Calculated properties

## intermetallic Fe6Ga5 (space group C2/m)
r²SCAN results
remark: without LO-TO splitting
ω_max(Γ): 298 cm-1

## vacancy-ordered double perovskite Cs2WCl6
r2SCAN+U+rVV10 results
remark: without LO-TO splitting
ω_max(Γ): 335 cm-1
measured: highest zone-centre phonon = 345 cm⁻¹ (powder, Raman)